DFT results

Task: estimate the DFT-HSE06 result for Sc₃MgO [Pm-3m, no. 221].
Answer: bulk modulus 91 GPa

Task: estimate the HSE06+D3 result for InTe [R-3m].
Answer: volume 36.6 Å³ per atom
In experiments on InTe (Fm-3m), the volume is 29.22 Å³/atom (diffraction).